Simulation summary

compound  space group  system  functional  remark  result  experiment
VMn2C  Pnma  (111) surface  r²SCAN  -  E_surf 2.45 J/m^2  -
InSe  P4_2/m  -  r²SCAN+rVV10  -  compression modulus 12 GPa  InSe (phase not stated): bulk modulus 24 GPa
(10-2)-oriented LiTlBr4 surface  P2_1/c  -  r²SCAN+rVV10  -  E_surf 0.16 J/m^2  -
Li2ScGa  F-43m  -  r²SCAN  -  compression modulus 48 GPa  -
Ti3Ta2N4  P-3m1  -  r²SCAN  -  shear elastic modulus 153.9 GPa  -
Pt4Ge5  Cmc21  -  r²SCAN  -  magnetic moment per atom 0.00 μ_B/atom  -
B1 BaO  -  -  r²SCAN  -  compression modulus 76 GPa  bulk modulus 75.4 GPa (rock salt, 298 K, adiabatic, Hill average of single-crystal constants, ultrasonic pulse)
FeBi  P-1  -  r²SCAN+rVV10  the magnetic order is undecided  largest site-resolved magnetic moment 2.90 μB; μ0M 0.65 T; magnitude of the spin polarisation of the Fermi-level density of states 43 %; magnetic energy difference ΔE = E_other − EFM (lowest-energy other order) 0.0 meV per magnetic atom  -
RbFeSiO4  P2_1/c  -  r²SCAN+U  -  crystallographic density Dx 3.43 g/cm3; E_compound − E_competing phases -20 meV per atom  -
Rb2AgO(NO3)  P21  -  r²SCAN  -  V/N 18.8 Å3/atom  -
Fe3ScO6  C2/c  -  r²SCANh  -  magnetic moment per atom 0.00 μ_B/atom  -
BaY2WTe6  P2_1/m  -  r²SCAN  -  formation energy from the elements -1.27 eV per atom  -
V2(SO4)3  R-3  -  r²SCAN+U  -  crystallographic density Dx 2.94 g/cm3; E_compound − E_competing phases -73 meV per atom  -
Ba2CrRuO6  P6_3mc  -  r²SCAN  -  shear elastic modulus 70 GPa; E 177 GPa  -
(100)-oriented BiRh2O6 surface  Pnnm  -  r²SCAN  -  E_surf 1.18 J/m^2  -
CoRuS4  P2_1/c  -  r²SCAN  -  crystallographic density Dx 5.47 g/cm3; E_compound − E_competing phases 15 meV per atom; E_coh 4.37 eV per atom; D(EF) 0.18 per eV per atom  -
Al2SiO5  Pmmn  -  HSE  -  V/N 9.3 Å3/atom  Al2SiO5 (P-1): volume 9.19 Å³/atom (diffraction)
Fe2P3O10Cl  C2  -  r²SCAN  -  formation energy from the elements -2.05 eV per atom  -
Th2Mo2O7  Fd-3m  -  r²SCAN+U  -  calculated bandgap energy 2.93 eV  -
NbV3Cr4Al4  P4mm  -  r²SCAN  -  crystallographic density Dx 5.43 g/cm3; E_compound − E_competing phases 105 meV per atom; E_coh 4.22 eV per atom; D(EF) 0.48 per eV per atom  -
Fe4Be21B3  R-3m  -  r²SCAN  the magnetic order is undecided  magnetic moment per atom 0.06 μ_B/atom  -
Ni2PtO4  Imma  -  r²SCAN+U  -  calculated bandgap energy 0.74 eV  -
ZnFe3(P2O7)2  P2_1/c  -  r²SCAN+U  the magnetic order is undecided  magnetic moment per atom 0.18 μ_B/atom  -
LiCo2Rh  P3m1  -  r²SCAN  -  crystallographic density Dx 7.70 g/cm3; E_compound − E_competing phases 163 meV per atom; E_coh 4.04 eV per atom; D(EF) 0.76 per eV per atom  -